{"formula": "CrO5V", "sg": "P4/n", "xc": "r2SCAN+U+rVV10", "mean atomic volume [Å³ per atom]": 11.7}
{"formula": "ordered Hf0.25Zr0.75C", "sg": "R-3m", "xc": "r2SCAN meta-GGA", "mean atomic volume [Å³ per atom]": 12.9}
{"formula": "Sc3Se", "sg": "Cmcm", "xc": "r2SCAN meta-GGA", "mean atomic volume [Å³ per atom]": 21.3}
{"formula": "B2CaO6Zr", "sg": "R-3", "xc": "r2SCAN meta-GGA", "mean atomic volume [Å³ per atom]": 11.3}
{"formula": "La3ZnSi3", "sg": "Imm2", "xc": "r2SCAN meta-GGA", "mean atomic volume [Å³ per atom]": 24.5}
{"formula": "AlCo4Fe3", "sg": "Im-3m", "xc": "r2SCAN meta-GGA", "mean atomic volume [Å³ per atom]": 11.4}
{"formula": "CaCoF6", "sg": "R-3", "xc": "r2SCAN+U", "mean atomic volume [Å³ per atom]": 13.1}
{"formula": "Sc2O3", "sg": "R-3c", "expt.": "Sc2O3 (Ia-3): volume 11.96 Å³/atom (diffraction)", "xc": "HSE06 hybrid DFT", "mean atomic volume [Å³ per atom]": 11.6}
{"formula": "O6Pt3Sr", "sg": "Cmmm", "xc": "r2SCAN+rVV10", "mean atomic volume [Å³ per atom]": 12.2}
{"formula": "Co2Mn5", "sg": "R-3m", "xc": "r2SCAN meta-GGA", "mean atomic volume [Å³ per atom]": 12.7}
{"formula": "CaCuFS", "sg": "P4/nmm", "xc": "r2SCAN meta-GGA", "mean atomic volume [Å³ per atom]": 15.0}
{"formula": "CdSr4Tl3", "sg": "I4/mmm", "xc": "DFT (PBEsol)", "mean atomic volume [Å³ per atom]": 32.2}